Crystal; Symmetry; System; Method; Remark; WF [eV]; lab value
TiAl (110); Pmmm; 4.7 Å film; DFT (PBEsol); -; 4.18; -
NbCd3 (111); Pm-3m; 4.9 Å film; DFT (PBEsol); -; 4.21; -
ordered CdS0.5Se0.5 (11-20); R-3m; 6.0 Å film; optB86b-vdW; -; 5.23; -
PtAu (11-20); P-6m2; 7.0 Å film; r2SCAN meta-GGA; -; 5.07; -
IrPtGeSi; Pmn21; (100) surface, 5.4 Å film; optB88-vdW; -; 5.02; -
MnP-type PdSi (100); Pnma; 8.3 Å film; rev-vdW-DF2; -; 5.02; -
MoSi3C4; P3m1; (11-20) surface, 4.7 Å film; vdW-DF-C09; -; 4.84; -
Mo; -; (111) film, about 10 Å thick, with Ag for the outermost Mo; DFT (PBEsol); -; 4.22; -
FeB (001); Pnma; 5.9 Å film; DFT (PBEsol); -; 4.83; FeB (Pnma): work function 3.6 eV
RhBi; -; (10-10) film, about 7 Å thick, with Mg for the outermost Bi; DFT (PBEsol); -; 3.89; -
PtGe2 (001); Pnnm; 4.4 Å film; r2SCAN meta-GGA; -; 4.82; -
ScBiSb2Se6; -; Cd atom occupying a Sc lattice site in a sheet, 1 in 4; DFT-LDA; doubtful; 5.98; -
δ-HfN (001); -; 4.5 Å film; DFT (PBE); -; 2.82; HfN (Fm-3m): work function 3.7 eV
BaZrGe2 (100); Pmn21; 7.8 Å film; DFT (PBEsol); -; 2.37; -
ZrTi2N3; P-3m1; (10-10) surface, 10.6 Å film; BLYP; -; 3.18; -
Ge2SiC (100); Pmn21; 7.7 Å film; r²SCAN+SOC; -; 4.78; -
BaSi (001); Cmcm; 16.4 Å film; rSCAN; -; 2.46; -
HfTa2Si6 (001); C222; 13.3 Å film; r2SCAN meta-GGA; -; 4.16; -
TiMoN2; P-3m1; (10-10) surface, 4.9 Å film; rVV10; -; 4.52; -
Mn2CoNi (110); P4/mmm; 4.0 Å film; DFT (PBEsol); -; 4.67; -
HfMoN2 (11-20); P-6m2; 5.4 Å film; DFT (PBEsol); -; 3.55; -
hexagonal FeSe (11-20); P63/mmc; 3.8 Å film; DFT (PBE); -; 5.29; FeSe (P4/nmm): work function 5.05 eV (on the (001) face, by laser photoemission, on a cleaved crystal)
C49 TiSi2 (001); -; 3.6 Å film; DFT (PBEsol); -; 4.20; TiSi2 (Fddd): work function 4.53 eV (photoemission in ultrahigh vacuum)
InSe; Pnnm; (010) surface, 5.6 Å film; PW91; -; 4.81; InSe (R3m): work function 4.5 eV ((001) face, XPS secondary-electron cutoff)
ordered PdGe0.5Si0.5 (010); Pmc21; 12.6 Å film; r2SCAN meta-GGA; -; 4.33; -
TaVP2 (010); Imm2; 6.6 Å film; r2SCAN meta-GGA; -; 4.93; -
Ni2B; I4/mcm; (101) surface, 8.0 Å film; r2SCAN meta-GGA; -; 4.86; -
RbCuBr3; Pbcn; (010) surface, 18.3 Å film; DFT-LDA; "not the ground state; doubtful"; 5.07; -
Co4Cu (001); Immm; 12.2 Å film; DFT-LDA; -; 4.88; -
alpha-MoB2 (10-11); P6/mmm; 10.2 Å film; DFT (PBEsol); -; 5.00; -
omega-phase Ti (0001); -; 10.3 Å film; DFT (PBE); -; 3.64; Ti (hcp, P63/mmc): work function 4.45 eV ((0001) face)
NaTh3 (111); Pm-3m; 11.4 Å film; r2SCAN meta-GGA; -; 3.39; -